Simulation summary

| Formula | Space group | System | Functional | Remark | Result | observed |
|---|---|---|---|---|---|---|
| Tl2Y2S3O | Pm | +2% (001) biaxial strain | DFT-PBEsol | - | longest Y–neighbour distance in the first coordination sphere 2.263 angstrom; strain component in the direction normal to (001) -1.664 % | - |
| TaO2F | P42/mmc | -2.4% (100) biaxial strain | DFT-PBEsol | - | c lattice constant 7.534 angstrom; mass density 6.707 g/cm³; average nearest-neighbor distance ⟨d_NN⟩ 1.918 angstrom; shortest Ta–X distance (X in the first shell) 1.882 angstrom; longest Ta–neighbour distance in the first coordination sphere 1.979 angstrom; strain component in the direction normal to (100) 0.306 % | - |
| MgTe | Fm-3m | started as rocksalt | PET-OMat-S (machine-learned potential) | - | volume per atom 27 Å^3/atom | MgTe (P63mc): volume 32.42 Å³/atom (diffraction) |
| AgCuAl2 | P2/m | +1.2% biaxial strain in the (001) plane | EAM (force field) | doubtful: it relaxed to a cell whose proportions differ from the given one's by over 8%; without LO-TO splitting | highest Γ-point phonon frequency 312 1/cm | - |